{"compound": "Ti2TaAu2N2", "space_group": "R-3m, no. 166", "method": "r²SCAN", "net magnetization [Bohr magnetons per atom]": 0.00}
{"compound": "Ca3V2O8", "space_group": "R-3m, no. 166", "method": "r2SCAN+rVV10", "theoretical band gap [eV]": 3.87, "measured": "Ca3V2O8 (R3c): band gap = 3.55 eV (powder, UV-vis diffuse reflectance)"}
{"compound": "H2SiCO", "space_group": "P4/m, no. 83", "method": "r2SCAN+rVV10", "net magnetization [Bohr magnetons per atom]": 0.00}
{"compound": "OsIrSiP7", "space_group": "P1, no. 1", "method": "DD-r2SCANH with spin-orbit coupling", "lowest direct band-to-band transition energy minus band gap in DD-r2SCANH [eV]": 0.13}
{"compound": "PdAg3", "space_group": "Cmmm, no. 65", "method": "r²SCAN", "net magnetization [Bohr magnetons per atom]": 0.00}
{"compound": "Nd2Sc13Hf15N30", "space_group": "C2/m, no. 12", "method": "r²SCAN", "ΔH_f [eV/atom]": -2.05}
{"compound": "CsTi3GaSb4", "space_group": "P6/mmm, no. 191", "method": "r2SCAN+rVV10", "bulk elastic modulus [GPa]": 31}
{"compound": "InAlS2", "space_group": "C2/c, no. 15", "method": "r²SCAN", "volume [Å3/atom]": 25.4}
{"compound": "Co2HfSi", "space_group": "Pnma, no. 62", "method": "r²SCAN", "remark": "the magnetic order is undecided", "largest atomic magnetic moment [μ_B]": 0.79, "μ_0M_s [T]": 0.00, "magnitude of the spin polarization at the Fermi level [%]": 0.00, "energy of the lowest non-ferromagnetic order relative to the ferromagnetic state [meV per magnetic atom]": -5}
{"compound": "SrW2O6(111) slab", "space_group": "C2/m, no. 12", "method": "r2SCAN+U", "H2O adsorption energy (ΔE_ads) at a cationic metal or metalloid center [eV]": -1.05, "NH3 adsorption energy (ΔE_ads) at a cationic metal or metalloid center [eV]": -1.17, "adsorption energy difference (H2O minus NH3) at a metal or metalloid cation site [eV]": 0.13}
{"compound": "LiMgMnIn12Ga2As16", "space_group": "C2, no. 5", "method": "r2SCAN+rVV10", "shear elastic modulus [GPa]": 26, "elastic modulus [GPa]": 68}
{"compound": "HgGaF5", "space_group": "C2/c", "system": "(110) surface", "method": "r2SCAN+rVV10", "ionization potential (IP) [eV]": 8.80}
{"compound": "GaAl2As3", "space_group": "Cc, no. 9", "method": "r²SCAN", "volume [Å3/atom]": 22.9}
{"compound": "BaTh2N3F", "space_group": "Pnma, no. 62", "method": "r2SCAN+rVV10", "bulk elastic modulus [GPa]": 88}
{"compound": "Ti2Ta3Au2(001) slab", "space_group": "I4/mmm, no. 139", "method": "r²SCAN", "molecular H2O adsorption energy (DFT, r2SCAN) [eV]": -0.31}
{"compound": "RbBa2Pt8(0001) slab", "space_group": "R3m, no. 160", "method": "r²SCAN", "surface energy per unit area [J m-2]": 0.81}